Simulation summary

* YSeF in C2/m, monoclinic: HSE mean atomic volume 21.3 Å³/atom [experimental value: YSeF (Pnma): volume = 21.28 Å³/atom (diffraction)]
* Nb2PN in P63/mmc: PET-OMat-S (machine-learned potential) mean atomic volume 13.6 Å³/atom
* chalcopyrite CuInS2 in I-42d: GGA-PBEsol mean atomic volume 20.8 Å³/atom [experimental value: volume = 21.04 Å³/atom (diffraction)]
* RbBaP in F-43m: vdW-DF-cx mean atomic volume 37.9 Å³/atom
* TiO2 in I41/amd, tetragonal: HSE mean atomic volume 24.0 Å³/atom [experimental value: TiO2 (P42/mnm): volume = 10.38 Å³/atom (diffraction)]
* CaLaCu2Si2Ge2 in Amm2, orthorhombic, 1 + 1 superlattice: HISS mean atomic volume 18.9 Å³/atom
* U2AsPS2 in P4/nmm, tetragonal, 1 + 1 superlattice: PET-OMat-S (machine-learned potential) mean atomic volume 19.3 Å³/atom
* TaIrRhZn in I-4m2: GGA-PBEsol mean atomic volume 14.5 Å³/atom
* NbNiPd in Pmmm, orthorhombic, 1 + 1 superlattice: TPSS mean atomic volume 14.3 Å³/atom
* Cr4CoRh in Pmma, orthorhombic, 2 + 2 superlattice: r²SCAN (remark: doubtful: the cells may be in different spin or electronic states, so their differences needn't come from the stated change) mean atomic volume 11.9 Å³/atom
* Zr4TaWAu2 in P4/mmm, 1 + 1 superlattice: SevenNet-l3i5 (machine-learned potential) mean atomic volume 20.3 Å³/atom
* Hf2Zr2C2SeS in P-6m2, hexagonal, 3 + 3 superlattice: GGA-PBEsol mean atomic volume 15.2 Å³/atom
* Pt4CoNi in P4/nmm, 2 + 2 superlattice: EAM (force field) mean atomic volume 13.5 Å³/atom
* Cr3Cu in Pm-3n, cubic: SevenNet-0 (machine-learned potential) mean atomic volume 11.5 Å³/atom
* TiTaRuNi3 in R3m, rhombohedral: MACE-MPA-0 (machine-learned potential) mean atomic volume 13.4 Å³/atom
* Cd2ScN in R-3m, rhombohedral: r²SCAN+D3(BJ) mean atomic volume 18.2 Å³/atom